Compound & System & Method & Remark & Highest Γ-point phonon frequency [cm-1] & measured \\
\hline
fluorite-type lutetium dihydride & ε_biax = -0.75% in the (110) plane & PET-OMAD-S (machine-learned potential) & without LO-TO splitting & 1209 & unstrained LuH2 (Fm-3m): highest zone-centre phonon = 1200 cm⁻¹ (powder, Raman spectroscopy) \\
ordered Zn0.5Hg0.5Br2 & two-dimensional structure, under an in-plane biaxial strain of +2.4% & DFT-PBEsol & without LO-TO splitting & 173 & - \\